MgO2 (P63/mmc); HSE; average volume per atom 9.9 A^3/atom
ZrBaN₂ (P4/nmm, tetragonal); r²SCAN; average volume per atom 18.3 A^3/atom
monoclinic MoO₂ (P2₁/c, monoclinic); GGA-PBEsol; average volume per atom 10.8 A^3/atom [measured: volume 10.96 Å³/atom (diffraction)]
ThCN (C2/m); r²SCAN+rVV10; average volume per atom 16.7 A^3/atom
Al₃Ir₄Mg (Im3̄m, cubic); r²SCAN; average volume per atom 13.6 A^3/atom
AuCu₂ (Pnma, orthorhombic); r²SCAN; average volume per atom 13.6 A^3/atom
TcNaP₂ (P6₃/mmc, hexagonal); r²SCAN; average volume per atom 16.9 A^3/atom
HfHg₃Cl₆ (P1̄, triclinic); HSE06+D3; average volume per atom 26.2 A^3/atom